- Ni3Ge (I4/mmm), (100) surface, 7.2 Å film: PET-OMat-S (machine-learned potential) surface energy per unit area 1.8 J/m²
- In₈RhSc₂ (P4/mmm): rev-vdW-DF2 D(E) averaged from about 0.4 eV below to about 0.4 eV above E_F 0.406 states/eV per atom
- Cu2CdSiS4 (I-42m): HSE06 hybrid DFT calculated min. direct gap 2.300 eV, harmonic mean of the directional hole effective masses 0.598 m_0; vs measured: Cu2CdSiS4 (Pmn21): optical gap = 2.52 eV (at an unstated temperature, by diffuse reflectance spectroscopy)
- Al₂Fe₈Si (C2/m): PBEsol+DMFT largest persistent d-electron local moment in the paramagnet 1.787 μ_B, largest unscreened (instantaneous) d-shell local moment 2.300 μ_B
- Ga₂In₅P₃Sb₄ (Cm), Hg dopant on an In site (HgIn) (site 3 of 5), 1 out of 15: r2SCAN+SOC (remark: doubtful: it includes the strain energy of another functional's geometry) energy of substitution 0.7 eV
- Ga₄In₄Se₇Te (P1), neutral Te on the In site (TeIn) (site 4 of 4), 32-site supercell, all Δμ = 0 relative to the elemental phases: r2SCAN+D3(BJ) E_f 2.5 eV
- Zn₂Cd₃BeTe₆ (P1), neutral Zn vacancy (VZn) (site 2 of 2), 24-site supercell, all Δμ = 0 relative to the elemental phases: PET-MAD-S 1.6 (machine-learned potential) E_f 2.5 eV
- YSc6InN8 (C2/m), Si substituting for N (next to 4 Sc and 2 Y), 1 in 16: SevenNet-0+D3(BJ) (machine-learned potential) energy of substitution 6.4 eV
- PdRhAg (P2/m): HSE06 hybrid DFT calculated electronic band gap 0.0 eV
- Ga₂InAs₃ (Pmm2), neutral Ga on the In site (GaIn), cell size N_atoms = 24: DFT (PBEsol) calculated energy of the lowest unoccupied state relative to the highest occupied state 0.000 eV
- (1 0 0)-oriented OsSbTe surface (P2₁/c), 12.1 Å thick layer: r2SCAN meta-GGA ⟨d_NN⟩ 2.587 Å, slab thickness between the outermost nuclei 10.19 Å, shortest interatomic distance 2.519 Å
- Ag2In6Sn (Cm), neutral Sn-on-In antisite (site 6 of 6), 27-atom cell, from the pure elements: DFT (PBEsol) E_f 0.0 eV
- In3Al5N7P (P3m1), neutral In-on-Al antisite (site 5 of 5), 48-atom cell, from the pure elements: PET-OMAD-S (machine-learned potential) E_f 2.0 eV
- chalcopyrite copper aluminum disulfide (I4̄2d): r2SCAN meta-GGA E_form -1.0 eV atom⁻¹
- ScHfRuCo (F-43m), (110) surface, 4.4 Å film: r2SCAN+rVV10 E_vac − E_F 4.0 eV
- AlAu (P4/nmm): rMS-RPBEl D(E) averaged from about 0.2 eV below to about 0.2 eV above E_F 0.272 states/eV per atom, average v_F 8.323 10⁵ m/s
- AgCs₂As (Cmcm): vdW-DF2 cell volume per atom 40 Å^3/atom
- cubic aluminum arsenide, neutral Al vacancy (VAl), supercell of 54 atoms, under arsenic-rich conditions: PBEsol+D3 (remark: doubtful: it includes the strain energy of another functional's geometry) E_f 3.1 eV
- GaW₂Si₃ (P4mm), neutral W vacancy (VW) (next to 1 Ga and 9 Si), 24-site supercell, all Δμ = 0 relative to the elemental phases: PET-OMat-S (machine-learned potential) E_f 3.5 eV
- In₃Zr (I4/mmm): DFT (PBEsol) D(E) averaged from about 0.2 eV below to about 0.2 eV above E_F 0.355 states/eV per atom, average v_F 6.296 10⁵ m/s
- (0 1 0)-oriented Al₂GaAg₃ surface (Pmmn), 17.5 Å thick layer: HSE06 hybrid DFT E_vac − E_F 4.0 eV
- Ti2RuAl3 (P63/mmc), neutral Ti vacancy, 36-atom cell: optPBE-vdW D(E) averaged from about 0.4 eV below to about 0.4 eV above E_F 0.884 states/eV per atom
- Fe₂Ba₂OSe₂F₂ (I4/mmm), neutral F vacancy (VF), cell size N_atoms = 36: PBEsol+DMFT largest persistent d-electron local moment in the paramagnet 3.826 μ_B, largest unscreened (instantaneous) d-shell local moment 3.851 μ_B
- IrMnCaO₄ (P2/m): DFT (PBEsol) E_form -1.6 eV atom⁻¹
- (101̄0)-oriented Mo₃W₅ surface (R32), 8.2 Å thick layer: DFT (PBEsol) D(E) averaged from about 0.2 eV below to about 0.2 eV above E_F 0.984 states/eV per atom
- In3Ga5P8 (Fmm2): HSE06 hybrid DFT (remark: doubtful: it includes the strain energy of another functional's geometry) E_form -0.4 eV atom⁻¹
- TlAgGeF₆ (P312), O dopant on a F site (OF), 16.7% O doping: HSE12 calculated energy of the lowest unoccupied state relative to the highest occupied state 2.729 eV, total spin magnetic moment of the cell 1 μ_B, maximum local spin moment 0.408 μ_B
- Al₅Ti₂Zr (C2/m): r2SCAN+SOC D(E) averaged from about 0.4 eV below to about 0.4 eV above E_F 0.483 states/eV per atom
- (1 0 0)-oriented HgP₂ surface (P4₃2₁2), 7.9 Å thick layer: HSEsol ionisation energy 4.9 eV
- (0 1 0)-oriented GaAu₂Te₃ surface (Cc), 13.1 Å thick layer: PET-OMAD-S (machine-learned potential) surface energy per unit area 0.3 J/m²
- (0 0 1)-oriented CoHfSi surface (Pnma), 10.5 Å thick layer: SevenNet-0 (machine-learned potential) surface energy per unit area 2.3 J/m²
- Al₂CuPtRu₂ (P4/mmm): r2SCAN meta-GGA E_form -0.5 eV atom⁻¹